* Nb2AgF12 in P-1: rVV10 (remark: without LO-TO splitting) highest Γ-point phonon frequency 698 cm-1
* Mg2ZnS2Se in Cmc21, (110) surface, 6.0 Å film: vdW-DF-cx electron affinity χ 3.09 eV
* Ba2BiSbO6 in C2/m, (010)-oriented surface, thickness t = 9.0 Å: HSE06 ionization potential (IP) 5.24 eV
* fluorite-type nickel disilicide, Pt incorporated on the Si sublattice, substituted fraction x = 1/32: HSE06 substitutional energy -1.88 eV
* InSn2Te3 in P-3m1, (11-20)-oriented surface, thickness t = 4.4 Å: HSE06 WF 4.12 eV
* CuBiS2 in Fdd2, (100) surface, 7.6 Å film: PBEsol ionization potential (IP) 4.25 eV
* VNbCSn in P-3m1, Mo substituting for V, 1 in 8: vdW-DF2 (remark: doubtful: it includes the strain energy of another functional's geometry) substitutional energy 0.70 eV
* MnAuZn2 in I-4m2, (100)-oriented surface, thickness t = 6.0 Å: vdW-DF2 magnetic moment per atom 0.99 μB per atom
* VNi5 in Cmmm, (100)-oriented surface, thickness t = 5.2 Å: r²SCAN+rVV10 surface energy γ 3.10 J m⁻²
* CdIn2Se4 (cadmium indium selenide) in Fmm2, Sn incorporated on the In sublattice (site 2 of 2), substituted fraction x = 1/8: PET-MAD-S 1.6 (machine-learned potential) substitutional energy 0.99 eV
* RbF2 in I4/mmm, Sr incorporated on the Rb sublattice, substituted fraction x = 1/8: PET-MAD-S 1.6 (machine-learned potential) substitutional energy -6.31 eV
* Y3CBi in P63/mmc: HSE06 density of states within about 0.2 eV of the Fermi energy 0.845 states/eV per atom
* TaCoAl2 in P4/mmm, (110) surface, 8.0 Å film: r²SCAN surface energy γ 2.16 J m⁻²
* Sr3HfRu2O9 in P-3m1: PBEsol density of states within about 0.4 eV of the Fermi energy 0.337 states/eV per atom, spin polarisation of the electronic states near the Fermi level 13.92 %, maximum atom-resolved spin moment 1.357 μB
* ScCu2Si in Cmcm, (001)-oriented surface, thickness t = 6.3 Å: PET-MAD-S 1.6 (machine-learned potential) surface energy γ 1.89 J m⁻²
* ScGeBiTe4 in R3m, atomically thin sheet, 1L nanosheet: r²SCAN+rVV10 harmonic mean of the directional hole effective masses 0.386 m_e
* ordered HgSn0.5Ge0.5As1.5P0.5 in P1: MACE-MPA-0+D3(BJ) (machine-learned potential) volume per atom 25.7 A^3/atom
* Pt2Si in I4/mmm, Bi substituting for Pt, 1 in 32: HSE06 substitutional energy 4.61 eV
* Fr2PtI6, (111) film, about 13 Å thick (on the ordered crystal's own axes): HSE06 calculated electronic band gap 1.57 eV
* hexagonal zirconium(II) oxide, Pt incorporated on the Zr sublattice (3-fold site), 16.7% Pt doping: LDA density of states within about 0.4 eV of the Fermi energy 0.416 states/eV per atom
* AgZnPO4 (silver zinc phosphate) in I-4: PBEsol volume per atom 14.0 A^3/atom [expt.: AgZnPO4 (P21/c): volume = 14.08 Å³/atom (296 K, diffraction)]
* Co2Pd2Ni in R3m, (11-20) surface, 7.8 Å film: PBEsol WF 4.69 eV
* CoGe (cobalt monogermanide) in Pnma: r²SCAN+rVV10 volume per atom 12.7 A^3/atom
* ordered TiCl1.5Br1.5 in P-62m, neutral Br vacancy, 24-site supercell: rev-vdW-DF2 density of states within about 0.4 eV of the Fermi energy 0.982 states/eV per atom